Simulation summary

| Compound | Symmetry | System | Method | Remark | Magnetization M [μB/atom] | observed |
|---|---|---|---|---|---|---|
| La$_{4}$TiV$_{2}$O$_{12}$ | P1 | - | DFT (r2SCAN) | - | 0.00 | - |
| spinel Sc$_{2}$MnSe$_{4}$ | - | - | DFT-PBEsol | - | 0.71 | saturation moment per atom 0.6786 μB (single crystal, in a saturating field, 0.5 K, pulsed-field magnetization to 23 T) |
| Pb2NiMoO6 | Fm-3m | - | DFT-PBEsol | - | 0.20 | - |
| CrAuZn$_{2}$ | P4/mmm | - | r2SCAN+rVV10 | not the ground state | 0.93 | - |
| Li$_{2}$IrO$_{3}$ (lithium iridate) | C2/m | - | vdW-DF-cx | - | 0.17 | - |
| Bi$_{2}$Mn$_{2}$O$_{7}$ | C2/m | - | PBE+U | - | 0.80 | - |
| K$_{2}$CoVF$_{8}$ | Cmme | - | PBE+U | - | 0.33 | - |
| MoHfSe2Te2 | - | isolated sheet | DFT-PBEsol | doubtful: differences from other cells or methods may come from unequal k-meshes, smearings or other settings | 0.00 | - |
| LiGaVS$_{4}$ | Imma | (100) biaxial strain, ε = +1% | DFT-PBEsol | - | 0.14 | - |
| Ir3Co3Al2 | P-6m2 | - | vdW-DF2 | - | 0.68 | - |
| RhNiCu | P3m1 | on the lattice of CoNiCu | DFT (r2SCAN) | - | 0.38 | - |
| ZnGeVO$_{4}$ | Pnma | - | DFT (r2SCAN) | - | 0.00 | - |
| rhombohedral AuCrS2 | R3m | - | revPBE | - | 0.75 | - |
| cubic SrVO$_{3}$ | Pm$\bar{3}$m | FM ordering | hybrid DFT (HSE06) | doubtful | 0.20 | - |
| VNbO4 | P-4m2 | - | HSE03 | - | 0.33 | - |
| NdMn$_{2}$Si$_{2}$ | I4/mmm | - | PBEsol+U | - | 1.29 | saturation moment per atom 1.03 μB (ThCr2Si2 type, powder, 4.2 K, at 20 kOe, Faraday method) |
| MnCoAsBr | P3m1 | P = 4 GPa | DFT-PBEsol | - | 0.62 | - |
| CdCoCl$_{4}$ | C2/m | (100) in-plane biaxial strain of +2.4%, no out-of-plane cell relaxation | rev-vdW-DF2 | - | 0.50 | - |
| rutile VO2 | P42/mnm | -1% biaxial strain in the (001) plane | DFT-PBEsol | - | 0.33 | - |
| Co$_{2}$GaO$_{4}$ | I4$_{1}$/amd | - | DFT (r2SCAN) | - | 0.00 | - |
| NaLa2FeO6 | R-3 | -1% biaxial strain in the (11-20) plane | DFT-PBEsol | - | 0.30 | - |
| Sr$_{2}$B$_{2}$CrO$_{7}$ | P$\bar{4}$2$_{1}$m | - | PBE+U | - | 0.17 | - |
| Cu$_{2}$FeSnSe$_{4}$ (CFTSe) | Fmm2 | (100) in-plane biaxial strain of -2.4%, no out-of-plane cell relaxation | DFT-PBEsol | - | 0.00 | - |
| kappa-Fe$_{3}$AlC | - | uniaxially strained by +0.75% along [001] | DFT-PBE | - | 0.57 | - |
| WFeZn$_{2}$ | P4/mmm | - | WC | - | 0.65 | - |
| LaVSe$_{4}$ | P2/m | - | DFT (LDA) | - | 0.25 | - |
| TiCr$_{3}$N$_{4}$ | Pm$\bar{3}$m | - | SCAN | - | 1.02 | - |
| Rb2KFeF6 | Fm-3m | - | DFT-PBE | - | 0.50 | - |
| Rb$_{2}$VF$_{7}$ | Pmmn | - | PBE+U | - | 0.00 | - |
| BiCoO$_{2}$S | Pmm2 | P = 4.5 GPa | hybrid DFT (HSE06) | - | 0.00 | - |
| L12 Fe$_{3}$Ge | - | - | DFT-PBE | - | 1.58 | net moment 1.65 μB/atom (by magnetisation measurements) |
| Sr$_{2}$AgCrO$_{4}$ | P4/mmm | - | DFT-PBE | not the ground state | 0.48 | - |